Simulation summary

KLaTi2O6 [No. 38]
functional: r2SCAN meta-GGA
volume: 12.0 Å³/atom

LaGaO3 [Pm-3m]
functional: DFT (PBE)
volume: 12.0 Å³/atom
observed: LaGaO3 (Pnma): volume = 11.74 Å³/atom (diffraction)

RuCoNiGe6 [No. 15]
functional: MACE-MPA-0 (machine-learned potential)
volume: 16.1 Å³/atom

PbGe2Te2Se [P1]
functional: PET-OMat-S (machine-learned potential)
volume: 30.0 Å³/atom

NbW3S2Se6 [Cm], +0.8% biaxial strain in the (001) plane
functional: GFN1-xTB (tight binding)
volume: 18.2 Å³/atom

rutile TiO2 [No. 136]
functional: r2SCAN meta-GGA
volume: 10.4 Å³/atom
observed: volume = 10.39 Å³/atom (300 K, diffraction)

TiSi2O6 [No. 5], -3% biaxial strain parallel to (001)
functional: DFT (PBE)
volume: 14.4 Å³/atom

ordered In0.5Ga0.5AlO3 [No. 146]
functional: MACE-MPA-0 (machine-learned potential)
volume: 10.0 Å³/atom